tetragonal ScBN2 (P4/mmm), at a pressure of 6 GPa by PBE (remark: without LO-TO splitting) -> top optical phonon 732 cm⁻¹
ordered Mg0.5Cd0.5Cl2, 2D slab by SevenNet-0 (machine-learned potential) (remark: without LO-TO splitting) -> top optical phonon 255 cm⁻¹
thiospinel zinc thiochromite, -1.6% (001) biaxial strain by CHGNet 0.3.0 (machine-learned potential) -> volume 17.7 Å³ per atom [experimental value: unstrained ZnCr2S4 (Fd-3m): volume 17.72 Å³/atom (diffraction)]
PtFeNi2 (R3m) by EAM (force field) (remark: without LO-TO splitting) -> top optical phonon 291 cm⁻¹
trigonal RbCuVO4 (P31c) by PBE+U -> lattice constant a 5.534 Å, lattice constant c 9.583 Å
NaGaSSe, 2D slab, at the lattice parameters of InGaSSe by MS2 -> density of states within about 0.2 eV of the Fermi level 1.413 states/eV per atom
monoclinic ordered Ge0.5Si0.5O2 (Pc), +1.5% (001) biaxial strain by LDA -> longest distance from Si to its first shell of neighbours 1.625 Å, strain normal to the (001) plane -0.294 %
CuAlPBr, 2D slab, +0.5% in-plane biaxial strain by LDA -> density of states within about 0.2 eV of the Fermi level 0.585 states/eV per atom, energy relative to the unstrained cell -0.134 meV/atom, mean in-plane stress, positive in tension 0.202 N/m
monoclinic Li5TaO5 (C2/m), -0.75% strain applied along the [100] axis by PBE -> volume 9.9 Å³ per atom
MgPb4Se3Te2 (Cm), +2.25% shear strain between [100] and [010] by PBE -> calculated smallest direct gap 0.862 eV
wurtzite zinc telluride, +2.4% (0001) biaxial strain by PBE+D3(BJ) -> volume 29.0 Å³ per atom [experimental value: unstrained ZnTe (P63mc): volume 27.59 Å³/atom (diffraction)]
orthorhombic ZrTaSi (Ima2) by r2SCAN -> energy of formation -0.68 eV per atom